Computed values

## low-temperature La2WO6
r2SCAN results
volume: 13.9 A^3/atom
experiment: La2WO6 (Pmn21): volume = 15.04 Å³/atom (298 K, diffraction)

## Hg2PI [Pnma]
HSE06+D3 results
volume: 31.0 A^3/atom

## Zr3SiO8 [I-42m]
r2SCAN results
volume: 10.7 A^3/atom

## Ba3P2O6 [P-1]
r2SCAN results
volume: 18.1 A^3/atom

## Nd2NiO4 [Cmce]
r²SCAN+U results
volume: 13.1 A^3/atom
experiment: volume = 13.00 Å³/atom (diffraction)

## Pr2IrSi3 [P6/mmm]
r2SCAN results
volume: 21.1 A^3/atom

## BaAg2GeTe4 [I222]
r²SCAN+rVV10 results
volume: 32.0 A^3/atom

## ZrSbSe [Immm]
r²SCAN+rVV10 results
volume: 23.3 A^3/atom